DFT results

compound, space group, case, measured, functional, result
willemite-II silicon nitride, -, +1.5% [001] uniaxial strain, "unstrained Si3N4 (P63/m): volume = 10.39 Å³/atom (150 K, diffraction)", PBE, cell volume per atom 9.8 Å³ per atom
CoAl₄ intermetallic, C2/m, under 10 GPa pressure, -, LDA, cell volume per atom 12.9 Å³ per atom
Ag₂CuSn intermetallic, Pmn2₁, under 4 GPa pressure, -, PBEsol, distance from Cu to its farthest first-shell neighbor 2.894 Å; relative volume change -3.329 %
LiSbO₂, P4mm, -1.6% [110] uniaxial strain, -, rev-vdW-DF2, mean ε_trans 1.092 %